r2SCAN+D4 run on cubic CsSnCl3 (Pm-3m) finished: lattice parameter a = 5.544 Å; vs measured: a = 5.589 Å (powder XRD)